First-principles data

With r²SCANh, we obtain for Zn2SiS4 (space group I-42m) a computed smallest valence-to-conduction band separation at the same k-point of 4.40 eV, a ρ_calc of 3.29 g/cm3 and a formation energy with respect to competing phases of 6 meV/atom.
Calculations on Na4CuO3 (space group Cc) with r²SCANh yield a computed smallest valence-to-conduction band separation at the same k-point of 2.37 eV, a ρ_calc of 2.95 g/cm3 and a formation energy with respect to competing phases of 27 meV/atom.
Calculations on BeAl2Te4 (space group I-4) with HSE06 yield a computed smallest valence-to-conduction band separation at the same k-point of 2.53 eV.
With HSE06, we obtain for Sr2Al6O11 (space group Pnnm) a computed smallest valence-to-conduction band separation at the same k-point of 5.99 eV and a computed band gap in the presence of spin-orbit coupling of 5.99 eV.
With r²SCANh, we obtain for Cd2SnGeP4 (space group I-4) a computed smallest valence-to-conduction band separation at the same k-point of 1.53 eV, a computed band gap in the presence of spin-orbit coupling of 1.53 eV, a ρ_calc of 4.71 g/cm3 and a formation energy with respect to competing phases of 4 meV/atom.
With HSE06, we obtain for magnesium fluorozirconate (space group P312) a computed smallest valence-to-conduction band separation at the same k-point of 8.84 eV.
Calculations on orthorhombic magnesium silicon nitride with HSE06 yield a computed smallest valence-to-conduction band separation at the same k-point of 6.02 eV. As measured, MgSiN2 (Pna21) has a smallest direct gap of 6.35 eV (film, optical transmittance).
With HSE06, we obtain for La5AgSe8 (space group I-4) a computed smallest valence-to-conduction band separation at the same k-point of 2.33 eV.
With HSE06, we obtain for Ba2CrNbO6 (space group R-3m) a computed smallest valence-to-conduction band separation at the same k-point of 4.10 eV.
With HSE06, we obtain for neodymium oxide chloride (space group P4/nmm) (remark: 4f levels left out) a computed smallest valence-to-conduction band separation at the same k-point of 6.06 eV. In experiments on NdOCl (P4/nmm), the band gap is 4.57 eV (nanostructure).
Calculations on cesium scandium double molybdate (space group P-3m1) with HSE06 yield a computed smallest valence-to-conduction band separation at the same k-point of 5.21 eV and a computed band gap in the presence of spin-orbit coupling of 5.19 eV.
Calculations on Cu2InGaSe4 (space group I-4) with HSE06 yield a computed smallest valence-to-conduction band separation at the same k-point of 1.08 eV.